Calculated properties

[GLLB-SC] calcium magnesium arsenide (CaMg2As2) in P-3m1, -0.75% (0001) biaxial strain: calculated minimum direct band gap = 3.176 eV
[PBEsol] CsO3Cl in R3m, in the unit cell of RbO3Cl: electron band mass = 1.29 m_e
[PET-OMAD-S (machine-learned potential)] ε-TiH2: volume = 7.0 Å3/atom [experiment: volume = 7.25 Å³/atom (diffraction)]
[r2SCAN] Ga2CS in P63/mmc: minimum optical phonon frequency ω_min at the Γ point (imaginary modes negative) = -33.73 cm^-1